First-principles data

Meep, on r2SCAN+U run on Fe1 O16 Pt12 in Fm3̄ finished: wire-grid extinction ratio at 365 nm = 18.0 dB, wire-grid transmittance at 365 nm = 67 %
HSE06 hybrid DFT run on Nb1 S3 Tl1 in Pnma finished: calculated least direct gap = 0.88 eV
r2SCAN meta-GGA run on Mg3 N7 Zr4 in R3 finished: density = 5.53 g/cm³, energy above competing phases = 11 meV/atom, cohesive energy = 6.04 eV/atom, states at Fermi level = 0.13 per eV per atom
r2SCAN+rVV10 run on CaIr4Sn2Sb9As in P1 finished: density = 9.24 g/cm³, cohesive energy = 4.45 eV/atom
r2SCAN meta-GGA run on La3PS2 in Immm finished: volume = 26.3 Å³ per atom
r2SCAN+rVV10, harmonic run on ScZr2Ti3CuTe2 in Amm2, element: Te finished: root-mean-square displacement of Te along one axis at 298 K by r2SCAN with dispersion forces = 0.067 Å
r2SCAN meta-GGA run on Rh2 Te1 in I4/mmm finished: shear modulus = 54.3 GPa, Young's modulus = 147 GPa
r2SCAN meta-GGA run on ZnSc₂S₄ thiospinel finished: density = 3.26 g/cm³, energy above competing phases = 3 meV/atom, cohesive energy = 4.90 eV/atom
r2SCAN meta-GGA run on In1 Y2 Zn16 in R3m finished: volume = 15.9 Å³ per atom
the bands' velocities (r2SCAN, with PBEsol's spin-orbit correction) run on B2 Ta3 W4 in Cmmm, spin-orbit: if heavy finished: plasma energy in r2SCAN, with any correction for spin-orbit coupling = 3.78 eV
phonons alone in PBEsol, with the spins held in order, at 300 K run on Co2 Mg1 in Fd3̄m finished: phonon-limited resistivity at 300 K = 8.16 μΩ cm, phonon-limited mean free path of electrons at 300 K = 19.2 nm
G0W0@r2SCAN run on As2 S1 Te2 in R3̄m, start: r²SCAN finished: least direct gap by G0W0 from r2SCAN = 1.04 eV, excess of the least direct gap over the band gap by G0W0 from r2SCAN = 0.10 eV
r2SCAN meta-GGA run on Mg1 Na1 Sr1 in P3m1 finished: volume = 36.4 Å³ per atom
r2SCAN+U run on Al1 O4 W1 in Cmmm finished: volume = 9.9 Å³ per atom [experiment: Al1 O4 W1 (C2/m): volume = 9.78 Å³/atom (diffraction)]
r2SCAN meta-GGA run on LuSc3Se4 in Pm-3m finished: shear modulus = 42 GPa, Young's modulus = 108 GPa
r2SCAN meta-GGA run on Al4 Ge1 in R3̄m finished: net magnetic moment = 0.00 μB per atom
HSE06 hybrid DFT run on Ca1 Nb1 O4 Ta1 in Pmc2₁ finished: calculated band gap = 2.16 eV
HSE06 hybrid DFT run on half-Heusler LiMgP in F4̄3m finished: calculated band gap = 2.16 eV [experiment: optical gap = 2.43 eV (taken as a direct gap, at an unstated temperature)]
r2SCAN+rVV10 run on pyrite-type zinc dioxide finished: shear modulus = 74 GPa, Young's modulus = 193 GPa
r2SCAN+rVV10 run on K2 Nd3 S1 Se2 Te2 in R3m finished: width of the clear window above the lowest plasmon = 0.67 eV, width of the hyperbolic range of photon energy = 0.62 eV, chroma C* = 25, lightness L* = 48, redness a* = 24, yellowness b* = -7
r2SCAN meta-GGA run on Al4 Ho5 in P6₃/mcm finished: mean ε2 of the transitions between bands from 800 to 2500 nm = 45.9, mean absorption of a small sphere in water from 700 to 1350 nm = 4.7 μm² per μm³, mean absorption of a small sphere in water from 400 to 700 nm = 23.8 μm² per μm³
r2SCAN+rVV10 run on Be2 Mg1 Te3 in Cc finished: density = 4.57 g/cm³, energy above competing phases = 45 meV/atom, cohesive energy = 3.46 eV/atom
r2SCAN meta-GGA run on Zr5Mo in C2/m, (31-2) surface finished: surface energy = 1.70 J/m²
r2SCAN with independent particles and HSE06's gap, where absorption reaches 1 per μm run on O3 S1 Zr2 in P4/nmm finished: photon energy at which absorption reaches 1 per μm = 2.83 eV